Computed values

According to DFT (PBEsol), cubic Si5C3 (P-43m) has a density of 2.934 g/cm³, a mean distance to the nearest neighbour of 1.986 Å, a lattice constant a of 4.640 Å and a mean distance from the C site to its 4 nearest neighbours of 1.959 Å.
At the DFT (PBE) level, tetragonal PbWS4 (I4_1/a) shows a volume of 27 Å³/atom.
At the DFT (PBEsol) level, rhombohedral ScZnAlO4 (R3m) (-1.2% equibiaxial strain in (0001)) shows a volume of 11 Å³/atom.
At the r2SCAN meta-GGA level, orthorhombic BiNbTe4 (Imma) (-0.5% equibiaxial strain in (010)) shows an energy relative to the unstrained cell of 0.263 meV/atom and a mean in-plane stress, positive in tension of -0.215 GPa.
At the DFT (PBE) level, tetragonal TiVO4 (I-4m2) (starting from the F222 structure) shows a magnetic moment of 0.2 μB/atom.
According to SCAN, hexagonal Ta2CN (P-6m2) (under uniaxial strain of +2.4% in the [0001] direction) has a volume of 11 Å³/atom.
At the SevenNet-l3i5 (machine-learned potential) level, orthorhombic Fe3Co5 (Amm2) (-1.2% equibiaxial strain in (001)) shows a volume of 11 Å³/atom.
According to DFT (PBEsol), tetragonal CoNiSi4 (P4/nmm) has a computed band gap of 0.0 eV.
At the DFT-LDA level, tetragonal Pb2ZrSnO6 (P4/mmm) shows a formation energy of -2.3 eV/atom.
At the HSEsol level, tetragonal BiMnO2S (P4mm) (constrained to the BiCoO2S lattice) shows a magnetic moment of 0.8 μB/atom.
According to DFT (PBEsol), orthorhombic BAlPSb (Pmm2) has a computed band gap of 0.0 eV.
According to AM05, Ba2FeNbO6 (P4/mmm) (-1% biaxial strain in the (110) plane) (remark: not the ground state) has a magnetic moment of 0.4 μB/atom.
According to GW (G0W0@LDA), zinc-blende boron monophosphide has a computed smallest direct gap of 4.313 eV. Experiment gives BP (F-43m) a smallest direct gap of 4.25 eV (film, photo- and electroreflectance).
At the PBE+U level, cubic SrNi3Cr4O12 (Im-3) shows a magnetic moment of 0.1 μB/atom.
According to DFT (PBE), rhombohedral SrSc2NbO6 (R32) has a density of states at the Fermi level of 0.586 states/eV per atom.
At the DFT (PBE) level, YScTa2O8 (P2) (remark: doubtful) shows a hole mass (harmonic mean over directions) of 2.846 m_e.
According to DFT (PBE), a sheet of ZrTiSn2S8 (+1.5% biaxial strain in its plane) has an electron affinity of 6.1 eV.
According to RPBE, tetragonal SnNbGe2 (P-4m2) has a volume of 29 Å³/atom.
At the DFT (PBEsol) level, hexagonal ZnS (zinc monosulfide) (P6_3mc) (-0.8% equibiaxial strain in (0001)) shows a volume of 19 Å³/atom. Experimentally, unstrained ZnS (16-layer polytype, P63mc) has a volume of 19.78 Å³/atom (diffraction).
At the HSE06 hybrid DFT level, trigonal In4Te2SeS (P3m1) (remark: doubtful: the step to a band edge, which was taken from another method's bands, may not hold here) shows a computed band gap of 0.5 eV.
According to r2SCAN meta-GGA, tetragonal NaPb (P4/mmm) has a volume of 28 Å³/atom. As measured, NaPb (I41/acd) has a volume of 31.04 Å³/atom (diffraction).
At the DFT-LDA level, hexagonal TaN (tantalum(III) nitride) (P-62m) (-1% equibiaxial strain in (0001)) shows a density of states within about 0.2 eV of the Fermi level of 0.092 states/eV per atom, an energy relative to the unstrained cell of 5.128 meV/atom and a mean in-plane stress, positive in tension of -7.511 GPa.
According to PET-OMAD-S (machine-learned potential), MgPb3S2Se2 (Cm) (remark: without LO-TO splitting) has a highest zone-center phonon of 212 cm-1.
According to PBE+rVV10L, cubic AuInCr4S8 (F-43m) (spin-unpolarized) (remark: doubtful: it includes the strain energy of another functional's geometry) has an energy relative to the ferromagnetic start of 589.2 meV per Cr atom.
According to DFT (PBE), trigonal CoSi2 (cobalt disilicide) (P-3m1) has a volume of 12 Å³/atom. Experiment gives CoSi2 (Fm-3m) a volume of 12.87 Å³/atom (diffraction).
According to DFT (PBEsol), cubic TiN (titanium(III) nitride) (Fm-3m) (constrained to the TiC lattice) has a density of states within about 0.2 eV of the Fermi level of 0.443 states/eV per atom, a mean Fermi velocity of 6.798 10⁵ m/s, a Drude plasma energy (mean over directions) of 7.455 eV and a resistivity times mean free path, ρλ (mean over directions) of 6.195 10⁻¹⁶ Ω m². Experiment gives unstrained TiN (Fm-3m) a plasma energy of 7 eV.
At the DFT (PBEsol) level, LiCdAsO4 (I-4) (remark: doubtful: it includes the strain energy of another functional's geometry) shows a formation energy of -1.5 eV/atom.
At the DFT (PBE) level, GaAlPSb (R3m) (-3% biaxial strain in the (10-10) plane) shows an energy relative to the unstrained cell of 19.22 meV/atom and a mean in-plane stress, positive in tension of -4.155 GPa.
At the DFT-LDA level, ZnGeP2 (I-42d) (on the lattice of SnGeP2) shows a density of states within about 0.2 eV of the Fermi level of 0.273 states/eV per atom.
At the GW (G0W0@PBE) level, hexagonal WS2 (tungsten(IV) sulfide) (P6_3/mmc) (uniaxially strained by +3% along [11-20], zero transverse strain) shows a computed band gap of 1.3 eV. In experiments on unstrained WS2 (2H, P63/mmc), the band gap is 1.3 eV (indirect).
According to DFT (PBE), zinc-blende gallium monoarsenide has a volume of 24 Å³/atom. Experimentally, GaAs (F-43m) has a volume of 22.59 Å³/atom (diffraction).
At the SCAN level, high-temperature clinoenstatite (magnesium metasilicate) (C2/c) (under uniaxial strain of +1% in the [001] direction) shows a computed band gap of 5.0 eV. When unstrained MgSiO3 (enstatite, Pbca) is measured, the band gap is 8.8 eV (300 K, normal-incidence specular reflectance).